{"compound": "RhV", "space_group": "Cmcm", "lab value": "RhV (P4/mmm): volume 13.58 Å³/atom (diffraction)", "method": "HSE06", "atomic volume [A^3/atom]": 13.2}
{"compound": "In5P2AsNSb", "space_group": "Cm", "method": "PBEsol", "atomic volume [A^3/atom]": 25.0}
{"compound": "AsSeCl", "space_group": "P3m1", "system": "+3% biaxial strain in the (0001) plane", "method": "HSE06+D3", "atomic volume [A^3/atom]": 25.2}
{"compound": "W2Nb", "space_group": "Cmcm", "system": "+2.4% biaxial strain in the (100) plane", "method": "PET-OMAD-S (machine-learned potential)", "atomic volume [A^3/atom]": 16.7}
{"compound": "ordered ZnTe0.2Se0.8", "space_group": "Immm", "method": "r2SCAN+D3(BJ)", "atomic volume [A^3/atom]": 19.4}
{"compound": "Sc4C3", "space_group": "I-43d", "method": "HSE06", "atomic volume [A^3/atom]": 13.3}
{"compound": "AuLaOS", "space_group": "Cmme", "method": "PBEsol", "atomic volume [A^3/atom]": 18.8}
{"compound": "Al3Sc4N7", "space_group": "R3m", "method": "HISS", "atomic volume [A^3/atom]": 9.9}
{"compound": "LiF2", "space_group": "P-1", "method": "PBEsol", "atomic volume [A^3/atom]": 11.1}
{"compound": "Sr2Ca2SbBiO", "space_group": "I4mm", "method": "MACE-MPA-0 (machine-learned potential)", "atomic volume [A^3/atom]": 28.9}
{"compound": "ordered Mg0.25Cd0.75S0.5Se0.5", "space_group": "R3m", "system": "at 1.5 GPa", "method": "LDA", "atomic volume [A^3/atom]": 24.9}
{"compound": "CaCu2Cl4", "space_group": "P-42m", "method": "PET-OMAD-S (machine-learned potential)", "atomic volume [A^3/atom]": 24.0}